DFT results

Cr1 Sb2 (#58) by HSEsol => lattice constant a 6.096 Å, unit cell dimension b 6.909 Å, unit-cell edge length c 3.233 Å [experiment: a = 6.028, b = 6.874, c = 3.272 Å (powder, on the paper's own axes)]
tetragonal Ni₃P by DFT (LDA) => lattice constant a 8.756 Å, unit-cell edge length c 4.276 Å [experiment: a = 8.953 Å (Ni3P type, XRD)]
rock-salt VO by r2SCAN0 => lattice constant a 4.298 Å [experiment: a = 4.108 Å (cubic)]
DyNiSb (F-43m) by B3LYP => lattice constant a 6.399 Å [experiment: a = 6.308 Å (diffraction)]
As1 In1 by PBE+D3 => lattice constant a 6.111 Å [experiment: a = 6.06 Å (300 K)]
B3 Ca4 La1 O10 (#8) by r2SCAN0 => lattice constant a 8.124 Å, unit cell dimension b 15.985 Å, unit-cell edge length c 3.618 Å, crystallographic angle β 101.43 ° [experiment: a = 8.168, b = 16.081, c = 3.63 Å (X-ray diffraction, on the paper's own axes)]
NaCl-type NdN by PBE0 => lattice constant a 5.146 Å [experiment: a = 5.131 Å (NaCl type)]
Cl4 Cs2 Hg1 (#62) by BLYP => lattice constant a 10.219 Å, unit cell dimension b 8.125 Å, unit-cell edge length c 14.643 Å [experiment: a = 9.814, b = 7.602, c = 13.42 Å (295 K, diffraction, on the paper's own axes)]
orthorhombic PrScO₃ by r2SCAN+D4 => lattice constant a 5.797 Å, unit cell dimension b 8.035 Å, unit-cell edge length c 5.607 Å [experiment: a = 5.78, b = 8.024, c = 5.607 Å (orthorhombic perovskite, Pnma setting, powder X-ray diffraction, on the paper's own axes)]
Eu1 Ge1 K2 Se5 (#14) by revPBE (remark: it relaxed far from the starting structure) => lattice constant a 12.102 Å, unit cell dimension b 10.355 Å, unit-cell edge length c 9.178 Å, crystallographic angle β 90.25 °
calomel (HgCl) by DFT-PBEsol => lattice constant a 4.447 Å, unit-cell edge length c 10.934 Å [experiment: a = 4.478, c = 10.91 Å (calomel, 299 K, X-ray diffraction)]
pretulite (ScPO₄) by HSEsol => lattice constant a 6.541 Å, unit-cell edge length c 5.746 Å [experiment: a = 6.574, c = 5.791 Å (diffraction)]
ordered chalcopyrite ZnSnP₂ by DFT-HSE06 => lattice constant a 5.670 Å, unit-cell edge length c 11.339 Å [experiment: a = 5.65, c = 11.3 Å (chalcopyrite, 298 K)]
P-phase NaNbO3 (Pbcm) by DFT-PBEsol => lattice constant a 5.500 Å, unit cell dimension b 5.566 Å, unit-cell edge length c 15.488 Å [experiment: a = 5.501, b = 5.562, c = 15.537 Å (diffraction, on the paper's own axes)]
fcc Sr by DFT (LDA) => lattice constant a 5.791 Å [experiment: a = 6.08 Å (fcc)]
CsCl-type LaAg by DFT-PBEsol => lattice constant a 3.753 Å [experiment: a = 3.79 Å (CsCl type)]
Rb(H2SeO3)(HSeO3) (P212121) by vdW-DF3-opt2 => lattice constant a 5.892 Å, unit cell dimension b 6.166 Å, unit-cell edge length c 17.707 Å [experiment: a = 5.899, b = 6.243, c = 17.909 Å (diffraction, on the paper's own axes)]
Ca1 Zn2 (#74) by DFT-PBE => lattice constant a 4.587 Å, unit cell dimension b 7.368 Å, unit-cell edge length c 7.568 Å [experiment: a = 4.591, b = 7.337, c = 7.667 Å (on the paper's own axes)]
full-Heusler Co₂TiSn by vdW-DF-cx => lattice constant a 6.016 Å [experiment: a = 6.076 Å]
Ba2 O8 V2 Zn1 (#14) by vdW-DF3-opt2 => lattice constant a 7.873 Å, unit cell dimension b 16.119 Å, unit-cell edge length c 6.171 Å, crystallographic angle β 90.40 °
M-type hexaferrite BaFe₁₂O₁₉ by r2SCAN+D4 => lattice constant a 5.862 Å, unit-cell edge length c 23.091 Å [experiment: a = 5.89, c = 23.215 Å (magnetoplumbite, powder, 298 K, XRD Rietveld)]
BaNd2ZnO5 (I4/mcm) by DFT (LDA) => lattice constant a 6.653 Å, unit-cell edge length c 11.371 Å [experiment: a = 6.747, c = 11.537 Å]
B1 O2 Rb1 (#167) by DFT-r2SCAN => lattice constant a 13.179 Å, unit-cell edge length c 7.727 Å [experiment: a = 13.21, c = 7.78 Å]
rock-salt RbI (Fm-3m) by DFT-PBE => lattice constant a 7.488 Å [experiment: a = 7.34 Å]